First-principles data

Task: estimate the MACE-MPA-0 (machine-learned potential) result for Pu2C3-type La2C3 (under uniaxial strain of -1.5% in the [111] direction).
Answer: cell volume per atom 17.1 Å³/atom
Experimentally, unstrained La2C3 (I-43d) has a volume of 17.14 Å³/atom (diffraction).

Q: What does SevenNet-l3i5 (machine-learned potential) give for BaSrHfSnO6 in F-43m?
A: The cell volume per atom is 14.4 Å³/atom.

Task: estimate the PBE result for SnPb2SiGe4 in Amm2 (ε_biax = +0.75% in the (010) plane).
Answer: E(ε) − E(0) 0.943 meV/atom and average in-plane stress (tensile positive) 0.672 GPa

Q: What does vdW-DF-cx give for Mg2CdSn2S5 in I4/mmm?
A: The cell volume per atom is 21.3 Å³/atom.

Task: estimate the LDA result for Pb2SSe in P4/nmm.
Answer: cell volume per atom 25.8 Å³/atom

Task: estimate the revTPSS result for Ba3Ti2SnO9 in Pmm2.
Answer: calculated lowest direct band-gap energy E_dir 2.812 eV

Task: estimate the r2SCAN result for NbSiC2 in P63mc (under an applied pressure of 20 GPa).
Answer: cell volume per atom 11.3 Å³/atom

Q: What does HSE06@PBE give for In4Ga4S3Se5 in P3m1?
A: The calculated energy gap is 1.23 eV.

Task: estimate the PBEsol result for LaRh3 in R-3m (under uniaxial strain of -1% in the [11-20] direction).
Answer: near-Fermi-level density of states (DOS, window half-width ≈ 0.4 eV) 0.936 states/eV per atom, E(ε) − E(0) -0.463 meV/atom and axial stress under uniaxial loading (tensile positive) -0.824 GPa

Task: estimate the PBE result for LiNbO3-type ZnTiO3 (under uniaxial strain of +1% in the [1-100] direction).
Answer: avg. transverse strain εT -0.339 %

Q: What does PBE give for GaAl2N3 in P3m1 (-3% biaxial strain in (0001), no Poisson relaxation)?
A: The hole effective mass (harmonic mean over directions) is 0.705 m_e, the E(ε) − E(0) is 32.02 meV/atom and the average in-plane stress (tensile positive) is -16.37 GPa.

Q: What does HSE06 give for an isolated sheet of ZrBr2?
A: The calculated lowest direct band-gap energy E_dir is 1.195 eV.